Computed values

Formula; Symmetry; Theory; Formation energy [eV atom⁻¹]; experiment
Sc₂Ni₂In; #65; GGA-PBEsol; -0.55; -
Fe₃NiAl₄; #51; r²SCAN; -0.33; -
ThAl4C4; P-3m1; r²SCAN; -0.25; -
In₂Se; #164; r²SCAN+rVV10; -0.39; -
TiRe₂₄Ga₄; #217; r²SCAN; -0.04; -
NaB₉As₂P₈; #21; r²SCAN; -0.42; -
BN; #160; r²SCAN; -1.30; BN (P63/mmc): formation enthalpy = -250 kJ/mol (298 K, NIST-JANAF thermochemical tables)
Ti₂Rh₅B₅; #156; r²SCAN; -0.55; -
Bi₂Ge₃O₉; #176; r²SCAN; -1.65; -
LuTaO₄; #88; r²SCAN+U; -3.61; -
RbY₁₀O₁₀; #139; r²SCAN+rVV10; -3.03; -
Mg₂P₃Br; #15; r²SCAN; -0.76; -
Cu₂GaAlO₄; #164; r²SCAN; -1.89; -
CsGaTe₂; #15; r²SCAN; -0.91; -
K₅TlBi₄S₁₀; #166; r²SCAN+rVV10; -0.91; -
HfCu₆Ga₄Al₂; #71; GGA-PBEsol; -0.26; -
YCu₂ScS₄; #10; r²SCAN; -1.55; -
BaFe(SO4)2; P-1; r²SCAN+U; -2.08; -
Cu₂In₂TeS₃; #5; r²SCAN; -0.55; -
PdPt₂RhSe₄I₂F₂; #6; rev-vdW-DF2; -0.57; -
Zn₇Ni₁₁AlCmO₃₂; #8; r²SCAN+U; -1.25; -
Y₃Al₂B₃O₁₂; #230; r²SCAN; -3.22; -
A15 Ta3Ge; Pm-3n; GGA-PBEsol; -0.20; -
Cs2AsSe2; C2/m; r²SCAN+rVV10; -1.01; -
V7Ge4; P63/mmc; r²SCAN; -0.31; -
Rb₂MgHfS₄; #13; r²SCAN+rVV10; -1.71; -
W2NiPt3; Pma2; r²SCAN; -0.27; -
Bi₆Cu₅O₁₂; #2; GGA-PBEsol; -0.94; -
Ni₂TiSn; #123; r²SCAN; -0.29; Ni2TiSn (Fm-3m): formation enthalpy = -187 kJ/mol, or -0.485 eV/atom (298 K, direct reaction calorimetry)
Lu₂Y₃Ge₅; #63; r²SCAN; -0.93; -
Li2HgAl2S5; C2221; r²SCAN; -1.18; -
Hf₂NbWC₄; #194; r²SCAN; -0.73; -